Calculated properties

DFT-PBE gives ZrTi2N3 (P-3m1) a ΔEf of -1.70 eV/atom.
DFT-PBE gives AlScGaInO₆ (Cm) (remark: doubtful: it includes the strain energy of another functional's geometry) a ΔEf of -2.35 eV/atom.
DFT-PBE predicts that NbTaAsP (Imm2) has a cell volume per atom of 16.8 Å^3/atom.
DFT-PBE predicts that a (100) film of ordered Hf₀.₅Zr₀.₅Si (~11 Å thick, indexed on the ordered crystal's axes) has a work function Φ of 3.60 eV.
HSE06@PBE gives the diamond cubic Si(110) surface (Fd3̄m) (3.8 Å film with H-terminated surfaces) a VBM depth below vacuum of 5.52 eV.
MACE-MPA-0 (machine-learned potential) predicts that a neutral Te-on-Sc antisite in a sheet of ScGeSbTe4 (28-atom cell, from the pure elements) has an E_form of 2.46 eV.
SevenNet-0 (machine-learned potential) gives the (010) surface of TaW (Cmmm) (13.9 Å film) a specific surface energy of 2.56 J m-2.
DFT-r2SCAN gives the alpha-quartz SiO₂(0001) surface (11.0 Å thin film) a VBM depth below vacuum of 8.73 eV. In the lab, SiO2 (amorphous) shows an ionisation energy of 9.4 eV.
WC gives La at the Zr position (LaZr) in ZrO₂ (Ccce) (+1.5% biaxial strain in the (110) plane, 1/8 doping) a net spin magnetization integrated over the cell of 1 μ_B and a largest atomic spin magnetic moment of 0.092 μ_B.
DFT-PBE gives rutile VO2 (P42/mnm) a magnetic moment per atom of 0.33 μ_B/atom.
r²SCAN+D3(BJ) predicts that a sheet of Hf2Zr3S10 (C2/m) (1 layer) (remark: doubtful: differences from other cells or methods may come from unequal k-meshes, smearings or other settings) has a hole eff. mass (directional harmonic avg.) of 0.275 m0.
DFT-PBE predicts that the Cr₂WNbN₂(100) surface (P4/nmm) (6.0 Å thin film) (remark: doubtful) has a mean distance to the closest neighbouring atom of 1.951 angstrom, a film thickness measured between the outermost atomic centers of 5.017 angstrom and a min. internuclear distance of 1.835 angstrom.
DFT-PBEsol predicts that corundum-type Ti₂O₃ has a cell volume per atom of 10.1 Å^3/atom. Experiment gives it a volume of 10.53 Å³/atom (diffraction).
DFT-PBE predicts that K2PdCl6 (Fm-3m) has a calculated minimum direct energy gap of 1.155 eV.
optB86b-vdW gives the (110) surface of Ru2PtNi (Pmmm) (6.5 Å film) a work function Φ of 5.36 eV.
HSEsol predicts that MgZn3O4 (R3m) has a calculated bandgap energy of 2.68 eV. As measured, MgZn3O4 (alloy, P63mc) has a band gap of 3.83 eV (film, optical absorption).
HSE06@PBE predicts that the (11-20) surface of CaFCl (P63/mmc) (3.9 Å film) has a calculated bandgap energy of 7.33 eV.
DFT (LDA) predicts that the IrTiO₄(100) surface (Cmmm) (12.7 Å thin film) has a work function Φ of 6.11 eV.
DFT-PBE predicts that the ilmenite NbLiO₃(0001) surface (14.2 Å thin film) (remark: doubtful: it includes the strain energy of another functional's geometry) has a specific surface energy of 0.32 J m-2.
DFT-PBEsol predicts that Ga4P3As (Cm) has a mean clamped-ion dielectric constant of 11.29 and a long-wavelength index of refraction (isotropic average) of 3.361.
DFT-PBE predicts that a neutral In antisite on the Ga site (InGa) (site 2 of 2) in AlGaInAs₃ (P1) (24 atoms per supercell) has a calculated largest Eg near the Fermi energy of 0.258 eV and a calculated occupied-unoccupied gap of 0.258 eV.
DFT-PBEsol gives a neutral Pb antisite on the Si site (PbSi) in PbSiC₂ (R3m) ((0001) biaxial strain ε = -1% (indexed on the ordered crystal's axes), 28 atoms per cell, elemental reference states) (remark: doubtful: it includes the strain energy of another functional's geometry) an E_form of 2.61 eV.
MACE-MPA-0 (machine-learned potential) gives the (100) surface of NbW (Cmmm) (9.6 Å film) a specific surface energy of 2.98 J m-2.
DFT-PBEsol predicts that the Ba₂Ag₂PBi(112̄0) surface (P6̄m2) (4.7 Å thin film) has a specific surface energy of 0.63 J m-2.
DFT-PBE predicts that the Al₂CuNi(110) surface (P4/mmm) (4.1 Å thin film) has a work function Φ of 4.68 eV.
PBE+D3 gives the neutral In vacancy (VIn) (site 1 of 2) in AlGaIn₂N₄ (I4̄) (+1.5% biaxial strain in the (001) plane, 32-atom supercell) a net spin magnetization integrated over the cell of 1 μ_B and a largest atomic spin magnetic moment of 0.090 μ_B.
PET-OMat-S (machine-learned potential) predicts that Sn at the Bi position (SnBi) in Al₃BiO₆ (R3) (site fraction 1/4) has a substitution energy of 0.04 eV.
DFT-PBE gives the Al₂NP(112̄0) surface (P3m1) (5.2 Å thin film) an electron affinity of 4.10 eV.
DFT-PBEsol predicts that Fe₃Mn (Pm3̄m) (remark: doubtful) has a ΔEf of 0.05 eV/atom.
DFT-PBE predicts that a neutral Sn vacancy in CsRbSnCl6 (F-43m) (36-atom cell, from the pure elements) (remark: doubtful: it includes the strain energy of another functional's geometry) has an E_form of 7.72 eV.
r²SCAN+D3(BJ) predicts that Be2I3Br (Cm) has a cell volume per atom of 33.0 Å^3/atom.
PW91 predicts that the rocksalt CaS(001) surface (5.6 Å thin film) has a calculated minimum direct energy gap of 2.749 eV. In experiments on bulk CaS (NaCl type, Fm-3m), the smallest direct gap is 5.34 eV (single crystal, 2 K, direct gap at X point).